Simulation summary

We ran r²SCAN on Sr₂AgZn (Amm2, No. 38) and found that its E_f is -0.2 eV/atom.
When Br substituting for S (site 2 of 3) in In2S3 (Pbam) (1 in 24) is calculated with rVV10 (remark: doubtful), the energy of substitution is 0.3 eV.
We ran LDA on CdZn₂SeTe₂ (100) (I-4m2, No. 119) (film 10.7 angstroms in thickness) and found that its calculated smallest direct gap is 1.079 eV.
When V₂WRh (110) (P4/mmm, No. 123) (film 8.6 angstroms in thickness) is calculated with rVV10, the workfunction is 4.9 eV.
When Ta3NbZn4 (I4mm) is calculated with r2SCAN+D3(BJ)+SOC, the density of electronic states g(E) within roughly 0.4 eV on either side of the Fermi level is 0.769 states/eV per atom and the energy of mixing ΔE_mix (reference states: TaZn and NbZn, both in space group P4/nmm) is 0.774 meV per atom.
We ran HISS on Ru₂Ni₃Al₅ (100) (Cmmm, No. 65) (film 8.1 angstroms in thickness) and found that its calculated band gap E_g is 0.0 eV.
When Tl₅BiTe₄ (C2/m, No. 12) is calculated with GGA-PBEsol, the volume is 35 Å³ per atom.
When Ti₂WCo₃Ge₃ (010) (Amm2, No. 38) (film 10.5 angstroms in thickness) is calculated with r²SCAN (remark: doubtful), the workfunction is 3.8 eV.
When a neutral Pd-on-Ag antisite in Zr4PdAg (P4/mmm) (24-atom cell, from the pure elements) is calculated with HSE (remark: doubtful: it includes the strain energy of another functional's geometry), the formation energy is -1.2 eV.
Experiment gives MgCoGe (P4/nmm) a = 3.896, c = 6.193 Å (X-ray diffraction). We ran r²SCAN on MgCoGe (P4/nmm, No. 129) and found that its a is 3.855 Å, its c lattice constant is 6.121 Å, its density is 5.692 g cm⁻³, its average distance from each atom to its closest neighbor is 2.492 Å and its minimum interatomic distance is 2.366 Å.
When L21 MnRh₂Al is calculated with r2SCAN+rVV10, the volume is 13 Å³ per atom.
We ran GAM on a neutral Pt monovacancy in a sheet of AcPtI (supercell of 24 atoms) and found that its ionisation energy is 4.2 eV.
When Pt₄Cu₃Al (100) (C2/m, No. 12) (film 5.9 angstroms in thickness) is calculated with GGA-PBEsol, the calculated band gap E_g is 0.0 eV.
When TlInF₃ (C2/m, No. 12) is calculated with HISS, the electron effective mass is 0.48 m0.
We ran r²SCAN on a neutral Zn-on-Hf antisite defect in MgZnHfO₄ (Imma, No. 74) (supercell of 28 atoms) and found that its calculated largest energy gap near the Fermi level is 3.292 eV and its calculated ε(lowest unoccupied) − ε(highest occupied) is 0.000 eV.
When a neutral Pt monovacancy (13-fold site) in Pt₂PdGe (Fmmm, No. 69) (supercell of 32 atoms) is calculated with r²SCAN, the average outward relaxation of the first-neighbor shell around the defect is -0.073 Å and the displacement d_max of the most displaced host atom is 0.245 Å.